First-principles data

- CaSiSeO6 in P312, on the lattice of CaGeSeO6: GW (G0W0@PBE) calculated direct gap E<sub>g</sub>,dir 5.350 eV
- Ge<sub>3</sub>Si<sub>11</sub> in R3m, No. 160, uniaxial [1-100] strain of +2.4%: r²SCAN+SOC calculated direct gap E<sub>g</sub>,dir 1.231 eV
- RbYTe<sub>2</sub> in R3m, No. 160: TASK calculated direct gap E<sub>g</sub>,dir 3.329 eV
- Cu<sub>2</sub>HOCl in P4mm, No. 99: GW (G0W0@HSE06) calculated direct gap E<sub>g</sub>,dir 2.472 eV
- GeSi<sub>3</sub>C<sub>4</sub> in P-4m2, No. 115: N12-SX calculated direct gap E<sub>g</sub>,dir 2.272 eV
- PbSi<sub>5</sub> in C2/m, No. 12: ωB97X calculated direct gap E<sub>g</sub>,dir 5.032 eV
- In4AlPAs4 in R3m, -3% uniaxial strain along [11-20], other dimensions held: DFT (r2SCAN) calculated direct gap E<sub>g</sub>,dir 0.588 eV
- In<sub>3</sub>Ga<sub>3</sub>As<sub>2</sub>P<sub>4</sub> in Pmm2, No. 25: DFT (r2SCAN) calculated direct gap E<sub>g</sub>,dir 0.994 eV
- TlAlPAs in Cm: evGW@r²SCAN calculated direct gap E<sub>g</sub>,dir 0.961 eV
- CsLi<sub>2</sub>TeI in I4mm, No. 107: r²SCAN0 calculated direct gap E<sub>g</sub>,dir 4.597 eV
- Sr<sub>2</sub>Y<sub>2</sub>O<sub>5</sub> in C2/m, No. 12: hybrid DFT (HSE06) calculated direct gap E<sub>g</sub>,dir 4.908 eV
- yttrium orthoaluminate perovskite, uniaxial [100] strain of -1.2%: DD-r²SCANH calculated direct gap E<sub>g</sub>,dir 8.643 eV
- Cs<sub>2</sub>AuBr in P4/mmm, No. 123, same cell size and shape as Cs<sub>2</sub>AuCl: DD-RSH-CAM calculated direct gap E<sub>g</sub>,dir 3.775 eV
- Pb<sub>5</sub>STe<sub>4</sub> in C2/m, No. 12: hybrid DFT (HSE06) calculated direct gap E<sub>g</sub>,dir 1.093 eV
- B2NAs in P-4m2, +1.6% uniaxial strain along [001], other dimensions held: hybrid DFT (HSE06) calculated direct gap E<sub>g</sub>,dir 0.714 eV, E(ε) − E(0) 3.397 meV per atom, stress along the uniaxial loading direction (positive for tension) 7.436 GPa
- CsNaPH in P3m1, No. 156: WC calculated direct gap E<sub>g</sub>,dir 1.206 eV
- GaAlB<sub>2</sub>Sb<sub>4</sub> in Amm2, No. 38: HISS+SOC calculated direct gap E<sub>g</sub>,dir 0.533 eV
- ZnMoO4 in P2/c, +3% uniaxial strain along [001], other dimensions held: DFT (PBEsol) calculated direct gap E<sub>g</sub>,dir 2.182 eV; vs experiment: unstrained ZnMoO4 (P2/c): band gap 3.17 eV (powder, diffuse reflectance)
- BaHfP<sub>2</sub>O<sub>8</sub> in C2/m, No. 12: DFT (LDA) calculated direct gap E<sub>g</sub>,dir 4.882 eV
- B8 barium monoxide, uniaxial [1-100] strain of +1.2%: B3LYP calculated direct gap E<sub>g</sub>,dir 4.248 eV, E(ε) − E(0) 0.701 meV per atom, stress along the uniaxial loading direction (positive for tension) 0.901 GPa; vs experiment: unstrained BaO (NaCl type, Fm-3m): smallest direct gap 3.98 eV (single crystal, 2 K, direct gap at X point)
- Ga<sub>2</sub>Al<sub>3</sub>P<sub>3</sub>As<sub>2</sub> in Imm2, No. 44: rSCAN calculated direct gap E<sub>g</sub>,dir 1.897 eV
- calcium indate (CaIn<sub>2</sub>O<sub>4</sub>) in Cmcm, No. 63, +1.5% (100) biaxial strain: hybrid DFT (HSE06) calculated direct gap E<sub>g</sub>,dir 3.232 eV, E(ε) − E(0) 5.764 meV per atom, average in-plane normal stress (+ tensile, − compressive) 4.793 GPa; vs experiment: unstrained CaIn2O4 (Pnma): band gap 3.2 eV (powder, approximate, RuO2-loaded photocatalyst)
- Pb<sub>3</sub>HgSnS<sub>5</sub> in R3m, No. 160: DFT (PBEsol) calculated direct gap E<sub>g</sub>,dir 0.217 eV
- Al<sub>2</sub>PSb in R3m, No. 160, -1.5% (10-10) biaxial strain: CAM-B3LYP calculated direct gap E<sub>g</sub>,dir 3.625 eV
- CdAl2SeTe3 in P1, on the lattice of ZnAl2SeTe3: hybrid DFT (HSE06) calculated direct gap E<sub>g</sub>,dir 2.682 eV
- strontium peroxide (SrO<sub>2</sub>) in Pa-3, No. 205: hybrid DFT (HSE06) calculated direct gap E<sub>g</sub>,dir 5.249 eV
- K<sub>4</sub>CdP<sub>2</sub> in R-3m, No. 166: WC calculated direct gap E<sub>g</sub>,dir 1.030 eV
- CsPbInCl<sub>6</sub> in P312, No. 149: DFT (PBEsol) calculated direct gap E<sub>g</sub>,dir 3.529 eV
- Pb<sub>2</sub>SeTe in R-3m, No. 166: hybrid DFT (HSE06) calculated direct gap E<sub>g</sub>,dir 0.894 eV; vs experiment: PbSe0.5Te0.5 (alloy, Fm-3m): band gap 0.3 eV (300 K, optical gap)
- ScAl4P3Se3 in Pmm2: DFT (PBEsol) calculated direct gap E<sub>g</sub>,dir 0.445 eV
- CN in Pnnm, No. 58, (010) plane strained biaxially by -4.5%, remaining dimensions unchanged: HISS calculated direct gap E<sub>g</sub>,dir 7.876 eV, E(ε) − E(0) 101.7 meV per atom, average in-plane normal stress (+ tensile, − compressive) -66.50 GPa
- RbSc<sub>2</sub>Cl<sub>7</sub> in Cmmm, No. 65, (001) plane strained biaxially by +3%, remaining dimensions unchanged: r²SCAN+D3(BJ) calculated direct gap E<sub>g</sub>,dir 2.856 eV